Computed values

crystal & space group & system & theory & remark & result & measured \\
\hline
MgGa$_5$AlN$_2$P$_5$ & P1, no. 1 & close pair & WC & doubtful & calculated width of the largest electronic gap close to E$_F$ 0.291 eV & - \\
ilmenite-type zinc metastannate & - & substitutional vanadium impurity at the zinc site, 25% V & r²SCAN & - & calculated width of the largest electronic gap close to E$_F$ 2.383 eV; calculated energy gap between occupied and unoccupied states 0.000 eV & undoped ZnSnO3 (R-3): optical gap 3.7 eV (at an unstated temperature, by optical absorption) \\